Calculated properties

| Compound | Symmetry | System | Method | Remark | Result | expt. |
|---|---|---|---|---|---|---|
| alpha-MoO3 | Pnma | +3.6% shear strain between [010] and [100] | rev-vdW-DF2 | - | calculated lowest direct band-gap energy E_dir 2.631 eV | MoO3 (orthorhombic alpha-MoO3, Pnma): smallest direct gap = 3.2 eV (nanostructure, diffuse reflectance spectroscopy) |
| Zn2AsI | R3m | +2% biaxial strain in the (0001) plane, other dimensions held | HSE06@PBE | - | calculated lowest direct band-gap energy E_dir 1.124 eV | - |
| Na2H2SbI | Pm | - | MACE-MPA-0 (machine-learned potential) | doubtful: it relaxed to a cell whose proportions differ from the given one's by over 8% | formation energy from the elements -0.44 eV/atom | - |
| TaMoSe4 | P-3m1 | - | r2SCAN+rVV10 | - | mean density of states in a window of roughly ±0.4 eV centred on E_F 0.334 states/eV per atom | - |
| Cs2Sn2Cl3I3 | P-4m2 | - | PET-OMAD-S (machine-learned potential) | - | mean atomic volume 40.0 A^3/atom | - |
| Pb3GeSe4 | P4/mmm | - | PBEsol | - | formation energy from the elements -0.42 eV/atom | - |
| BAl3As4 | Amm2 | Amm2 order | PET-OMat-S (machine-learned potential) | - | mean atomic volume 21.1 A^3/atom | - |
| KYSn2O6 | P4/mmm | - | MACE-MPA-0 (machine-learned potential) | - | isotropic shear modulus μ (Hill approximation) 87.69 GPa; modulus of elasticity (Hill average) 220.9 GPa; second-order elastic constant C11 279.8 GPa; second-order elastic constant C12 72.85 GPa; second-order elastic constant C13 91.47 GPa; second-order elastic constant C33 308.8 GPa | - |
| SnSi11 | C222 | -1.6% biaxial strain in the (001) plane | r²SCAN | - | d_max from Sn to its first coordination shell 2.836 angstrom; ε_⊥ (normal to the (001) plane) 0.821 % | - |
| Hf2WMo3N6 | P3m1 | - | WC | - | mean density of states in a window of roughly ±0.4 eV centred on E_F 0.404 states/eV per atom | - |
| cubic GeSe | - | - | BLYP | - | mean atomic volume 24.5 A^3/atom | GeSe (Pnma): volume = 22.57 Å³/atom (diffraction) |
| TiPtSe2Te2 | - | two-dimensional crystal, +4% uniaxial strain along a shortest lattice vector, other dimensions held | PBEsol | - | mean density of states in a window of roughly ±0.2 eV centred on E_F 0.245 states/eV per atom; E(ε) − E(0) 8.223 meV atom⁻¹; uniaxial stress (tension positive) 1.969 N/m | - |
| LiBi8InTe14 | P2/m | -4.5% uniaxial strain along [010] | PBE+D3(BJ) | - | d_max from Bi to its first coordination shell 3.289 angstrom; average strain perpendicular to the loading direction 1.433 % | - |
| LaNi9In2 | P4/mbm | - | PBE | - | total magnetic moment per atom 0.13 μB/atom | - |
| YSc4In3N8 | Pm | +1% biaxial strain in the (001) plane | PBE | - | calculated lowest direct band-gap energy E_dir 1.196 eV | - |
| Pb2SnTiO6 | I4/m | +1% biaxial strain in the (100) plane | PET-MAD-S 1.6 (machine-learned potential) | - | E(ε) − E(0) 2.363 meV atom⁻¹; mean in-plane stress σ_∥ (positive = tensile) 2.893 GPa | - |
| Mn2InB2 | Cmmm | +1.8% shear strain between [001] and [100] | PBEsol | - | average nearest-neighbor distance ⟨d_NN⟩ 2.055 angstrom; shortest In–X distance (X in the first shell) 2.618 angstrom; d_max from In to its first coordination shell 2.866 angstrom | - |
| RbKSe3 | Cmc21 | - | r²SCAN | - | crystallographic density D_x 3.681 g/cc; average nearest-neighbor distance ⟨d_NN⟩ 2.787 angstrom; cell length a 7.857 angstrom; unit-cell parameter b 10.58 angstrom; lattice parameter c 7.850 angstrom; mean radius of the first coordination shell around the selenium site 2.387 angstrom | - |
| Ca2ZrSnO6 | P4/mmm | - | PBE | without LO-TO splitting | ω_max(Γ) 789 cm-1 | - |
| In3B5As8 | Pm | - | PBEsol | - | crystallographic density D_x 5.911 g/cc; average nearest-neighbor distance ⟨d_NN⟩ 2.124 angstrom; cell length a 6.311 angstrom; unit-cell parameter b 3.329 angstrom; lattice parameter c 13.45 angstrom; lattice angle β of the conventional cell 97.09 degrees | - |
| ordered Sn0.5Si0.5O2 | F222 | -3% biaxial strain in the (001) plane | PBE | - | effective mass of electrons 0.61 m0 | - |
| Mo4Cr4CN7 | P3m1 | -2% biaxial strain in the (0001) plane | PBE | doubtful | cell length a 2.729 angstrom; lattice parameter c 22.01 angstrom; crystallographic density D_x 8.211 g/cc; average nearest-neighbor distance ⟨d_NN⟩ 2.061 angstrom; shortest Cr–X distance (X in the first shell) 2.012 angstrom; d_max from Cr to its first coordination shell 2.054 angstrom | - |
| BaSrTi2O6 | P4/mmm | -1.5% uniaxial strain along [001] | PBEsol | doubtful | direction-averaged hole mass m_h (harmonic mean) 1.116 m0 | - |
| RuFe2Pd | P4/mmm | at 6 GPa | r²SCAN | doubtful | mean atomic volume 13.3 A^3/atom | - |